Calculated properties

As measured, MnSO4 (Cmcm) has an ordered moment of 4.8 μB (orthorhombic, for Mn, 4.2 K). According to PBE, alpha-MnSO4 has a maximum atom-resolved spin moment of 4.544 μ_B. According to PBE+U, Sr4Ni3F14 [P-62m] has a maximum atom-resolved spin moment of 1.840 μ_B. Experiment gives Co (cubic close-packed (fcc), nanocrystalline, Fm-3m) an ordered moment of 1.8 μB (film, 21.6 nm, for Co, 300 K, SQUID magnetometry). At the PBEsol level, Co [Fm-3m] shows a maximum atom-resolved spin moment of 1.585 μ_B. According to LDA, H2NiSO5 [C2/c] (-1% uniaxial strain parallel to [001]) has a maximum atom-resolved spin moment of 1.597 μ_B.